Calculated properties

When the 193Ir Mössbauer resonance in Al4PdIr (space group C2/m) is calculated with r2SCAN meta-GGA, the nuclear quadrupole splitting of Ir is -1.78 mm/s, the electric field gradient Vzz at Ir is -10.7 ×10²¹ V/m² and the Ir quadrupolar asymmetry parameter ηQ is 0.72.

We ran r²SCAN with spin–orbit coupling on In5Mn2Hf4 (space group P2/m) and found that its Mn orbital moment for magnetization along the b axis is -0.013 Bohr magnetons and its orbital magnetic moment of manganese with spins along [0.44 0 1] is -0.009 Bohr magnetons.

When InAl4Sb5 (space group Imm2) is calculated with r²SCAN+rVV10, the vibrational free energy at 200 K is 8 meV per atom.

We ran r2SCAN meta-GGA on Ti2Cr3Fe (space group R-3m) and found that its site-averaged Cr spin moment (incl. induced contributions) is 0.80 Bohr magnetons and its site-averaged Fe spin moment (incl. induced contributions) is 1.3 Bohr magnetons.

When the Vac_O defect in ferroelectric NbLiO3 (defect formation energy minimized over growth conditions) is calculated with r²SCAN with HSE06 band edges (remark: further charges may be stable), the defect formation enthalpy with the Fermi energy at midgap is -0.85 eV.

We ran r²SCAN+rVV10 shifted to the HSE06 gap on CsICl2 (space group R-3m) and found that its constringence is 21.

We ran r2SCAN meta-GGA on the 197Au Mössbauer resonance in AuBaSi (space group P213) and found that its nuclear quadrupole splitting of Au is 4.45 mm/s, its electric field gradient Vzz at Au is 42.0 ×10²¹ V/m² and its Au quadrupolar asymmetry parameter ηQ is 0.00.

We ran r2SCAN meta-GGA on AuPd6As (space group C2/m) and found that its electric field gradient Vzz at Au is -6.13 ×10²¹ V/m², its Au quadrupolar asymmetry parameter ηQ is 0.04, its Au quadrupolar coupling magnitude is 81.1 MHz and its highest pure quadrupole resonance frequency of gold is 40.6 MHz.

We ran r2SCAN meta-GGA on Cr2TeO6 (space group P42/mnm) and found that its TN is 77 K, its magnetic transition temperature from mean-field theory (MFT) is 123 K, its Curie–Weiss temperature is -153 K, its bandwidth of the spin-wave dispersion is 23 meV, its largest spin-wave velocity is 8.6 km s⁻¹ and its spin-wave velocity along the slowest direction is 5.5 km s⁻¹. As measured, Cr2TeO6 (P42/mnm) has a Néel temperature of 93 K (roughly).

When Ti5SnSb2 (space group I4/mcm) is calculated with r2SCAN meta-GGA, the AU is 0.45.

We ran r²SCAN with spin–orbit coupling on hole-type charge carriers in ordered BaZr0.5Ti0.5S3 (space group R-3m) (remark: The undoped crystal's own electrons and holes change the coefficient by 10 μV/K or more up to 10¹⁸ per cm³ at 300 K, up to 10¹⁹ at 600 K and up to 10²⁰ at 900 K, and the second set's often at heavier doping and lower temperature too. Those values, of which some even have their sign reversed, hang on the gap, and on giving electrons and holes the same relaxation time. r2SCAN usually makes a gap too narrow. HSE06 gives these bands a gap of 0.64 eV) and found that its Seebeck coefficient α for a doping density of 1e+19/cm³ at 900 K is -7 uV/K.

We ran r²SCAN+rVV10 with dielectric-dependent hybrid r²SCAN band edges on F-43m SiGe(110) on I-42d CuGaSe2(110) (remark: not checked against measurements) and found that its Ev(SiGe) - Ev(CuGaSe2) is 0.57 eV and its Ec(SiGe) - Ec(CuGaSe2) is 0.27 eV.

When Cs2K2IrO6 (space group C2/m) is calculated with r2SCAN meta-GGA, the electric field gradient Vzz at Ir is 26.2 ×10²¹ V/m², the Ir quadrupolar asymmetry parameter ηQ is 0.03, the Ir quadrupolar coupling magnitude is 517 MHz and the highest pure quadrupole resonance frequency of iridium is 259 MHz.

When V4Cr2Ga (space group R-3m) is calculated with r²SCAN with spin–orbit coupling, the Cr orbital moment for magnetization along the c axis is -0.016 Bohr magnetons and the orbital moment μL of Cr for spins parallel to the a axis is -0.016 Bohr magnetons.

When the C_i defect in O66.67Te33.33 glass is calculated with HSE06 hybrid DFT (remark: this method missed its lab check; a learned potential made the glass; only 2 of 6 sites gave a value), the σ of the vertical level E − EV over sites, q = 0 → +1 is 0.03 eV.

We ran r²SCAN+rVV10 on the 197Au Mössbauer spectrum of Cs2Rb3AuP2 (space group P63/mmc) and found that its nuclear quadrupole splitting of Au is -6.65 mm/s, its electric field gradient Vzz at Au is -62.7 ×10²¹ V/m² and its Au quadrupolar asymmetry parameter ηQ is 0.00.